DFT results

Crystal, Symmetry, Case, Functional, Mean atomic volume [Å3/atom], experiment
Cs3TeI, Pnma, -, DFT (PBE), 58, -
LiClO3, P1, -, r2SCAN meta-GGA, 13, -
LiCoPdF6, Pnn2, -, r2SCAN meta-GGA, 11, -
W3ReB4, Pmm2, -, r2SCAN meta-GGA, 10, -
defect chalcopyrite MnGa2Se4, -, -, r²SCAN+rVV10, 25, volume 24.76 Å³/atom (diffraction)
Ti3Sn, Cmcm, no spin, DFT (PBE), 18, -
CsHg2Cl3, P4/mmm, -, r²SCAN+rVV10, 34, -
RhTeCl, C2/m, -, r²SCAN+rVV10, 23, -
AgCuO2, Pmna, -, DFT (PBE), 13, AgCuO2 (R-3m): volume 12.39 Å³/atom (diffraction)
EuOs2B2, Fddd, -, r2SCAN meta-GGA, 15, -
MnS2, P21/c, -, r2SCAN meta-GGA, 14, MnS2 (Pa-3): volume 18.76 Å³/atom (diffraction)
Pb2BeO3, P321, -, DFT (PBE), 24, -
Mg2TiO4, I4/mmm, -, r2SCAN meta-GGA, 10, -
Na3Sb2Te3, R3, without spin polarization, r²SCAN+rVV10, 34, -
KPt4Ga8, I4/m, -, DFT (PBE), 21, -
KLiFeSe2, I-4m2, -, r2SCAN meta-GGA, 23, -
BaTbCuO2(BO3), P4bm, -, r2SCAN meta-GGA, 12, -
K2MnCrO4, I-4, -, r2SCAN meta-GGA, 16, -
Na3BiO3, P-1, -, DFT (PBE), 18, -
KNaPbCl6, P-31c, -, r²SCAN+rVV10, 30, -
Nb2ReRu3Ge2, Pn-3m, -, r2SCAN meta-GGA, 15, -
Ti4CBi2, Pmma, -, r²SCAN+rVV10, 18, -
CsSbAs2O6, P-3m1, -, r²SCAN+rVV10, 20, -
YHfNbO6, P-1, -, DFT (PBE), 12, -